First-principles data

compound, symmetry, case, observed, theory, result
HfTaC2 (hafnium tantalum carbide), #166, -, -, r²SCAN, net moment 0.0 μB per atom
MnSiO3, P21/c, (110) surface, -, r²SCAN+U, surface energy 0.8 J/m²
ScInN2 (scandium indium nitride), #141, -, -, r²SCAN, net moment 0.0 μB per atom
LuMnO2(BO3), #2, -, -, r²SCAN+U, largest atomic moment 2.54 μB; magnetisation 0.00 T; lead of parallel spins over the best other order -9.9 meV per magnetic atom
Mg8CuAs6 (magnesium copper arsenide), #157, -, -, r²SCAN, energy of formation -0.6 eV per atom
Cu(OH)Br, #2, -, -, r²SCAN+rVV10, density 4.67 g/cm³; energy above competing phases 25 meV/atom; cohesive energy 3.44 eV/atom
Mn2Pt2Al intermetallic, #139, (105) surface plane, -, r²SCAN, surface energy 1.2 J/m²
Fe6UO12 (iron uranium oxide), #148, -, -, r²SCAN, largest atomic moment 3.81 μB; magnetisation 0.00 T; lead of parallel spins over the best other order -178 meV per magnetic atom
Hf6Zr2C (hafnium zirconium carbide), #12, no spin, -, r²SCAN, theoretical band gap 0.0 eV
tellurium(IV) oxide (TeO2), #62, (001) surface plane, -, r²SCAN+D4, surface energy 0.2 J/m²
Nb2V5CrBeB4(100), #124, no spin, -, r²SCAN, surface energy 3.5 J/m²
BiGaO3 (bismuth gallium oxide), #6, -, -, r²SCAN+rVV10, volume 13 Å³ per atom
CrAgAl2, P4/mmm, -, -, r²SCAN, density 5.88 g/cm³; energy above competing phases 84 meV/atom; cohesive energy 3.47 eV/atom; states at Fermi level 0.24 per eV per atom
Zr4W4Re5, C2/m, -, -, r²SCAN, net moment 0.0 μB per atom
Sb(TeO3)Cl, #155, -, -, r²SCAN, volume 21 Å³ per atom
In2Se2S, #9, -, -, r²SCAN+rVV10, theoretical band gap 1.4 eV
RuIrO5 (ruthenium iridium oxide), #14, -, -, r²SCAN+rVV10, net moment 0.0 μB per atom
BaMnTaN3 (barium manganese tantalum nitride), #107, -, -, r²SCAN, volume 16 Å³ per atom
Ni2C (nickel carbide), #166, -, -, r²SCAN, volume 9 Å³ per atom
MgSO4·4H2O, #1, -, MgH8SO8 (P21/c): volume 8.84 Å³/atom (diffraction), r²SCAN+rVV10, volume 8 Å³ per atom
AlAsF6, #148, -, -, "diffusion Monte Carlo on cohesion (with LDA's fixed nodes, against r²SCAN+rVV10)", correction by diffusion Monte Carlo to the cohesive energy -0.11 eV per atom
GaHf3N5, Pm, -, -, r²SCAN, theoretical band gap 0.0 eV
RuSF2, #14, -, -, r²SCAN+rVV10, density 4.98 g/cm³; energy above competing phases 146 meV/atom; cohesive energy 4.23 eV/atom; states at Fermi level 0.31 per eV per atom
Mg2VO3 (magnesium vanadium oxide), #164, -, -, r²SCAN+U, bulk modulus 172 GPa
TlBaF5 (thallium barium fluoride), #19, -, -, r²SCAN+rVV10, volume 14 Å³ per atom
Ge2As2Te5, #164, -, -, vdW-DF3-opt2, volume 27 Å³ per atom
Rb10MnGa3Al6O20(OH)4, #1, -, -, r²SCAN+rVV10, energy of formation -2.3 eV per atom
BaMg2Te3 (barium magnesium telluride), #164, -, -, r²SCAN, net moment 0.0 μB per atom
Ni2Pd7Sb (nickel palladium antimonide), #129, -, -, r²SCAN, energy of formation -0.1 eV per atom
K3Ag3As2, R-3m, -, -, r²SCAN+rVV10, density 4.56 g/cm³; energy above competing phases -31 meV/atom; cohesive energy 2.72 eV/atom
CuZr2N3 (copper zirconium nitride), #166, (10-14) surface plane, -, r²SCAN, surface energy 1.3 J/m²
CuWNO6, #2, -, -, r²SCAN+rVV10, volume 12 Å³ per atom